Computed values

* Sr<sub>2</sub>CaSi<sub>2</sub>O<sub>7</sub> (P-42<sub>1</sub>m, #113): DFT-r2SCAN G-modulus 22 GPa, Young's modulus (Y) 61 GPa
* Co2TiGa (I4/mmm): DFT-r2SCAN G-modulus 109 GPa, Young's modulus (Y) 271 GPa
* La2CuGaO6 (R32): r²SCAN+U G-modulus 78 GPa, Young's modulus (Y) 204 GPa
* SiO<sub>2</sub> (silica) (I-42d, #122): DFT-r2SCAN G-modulus 32 GPa, Young's modulus (Y) 68 GPa [experimental value: SiO2 (amorphous): shear modulus 32 GPa (293 K), Young's modulus 70 GPa (293 K)]
* MgSiN<sub>2</sub> (magnesium silicon nitride) (R-3m, #166): DFT-r2SCAN G-modulus 207 GPa, Young's modulus (Y) 484 GPa [experimental value: MgSiN2 (Pna21): shear modulus 113 GPa (powder), Young's modulus 281 GPa (ceramic)]
* Sr2Mn2O5 (Pbam): r²SCAN+U G-modulus 81 GPa, Young's modulus (Y) 199 GPa
* bismuth indium osmium oxide Bi<sub>2</sub>InOsO<sub>7</sub> (Amm2, #38): DFT-r2SCAN G-modulus 59 GPa, Young's modulus (Y) 156 GPa
* NdCoSb2 (P4/nmm): DFT-r2SCAN G-modulus 41 GPa, Young's modulus (Y) 105 GPa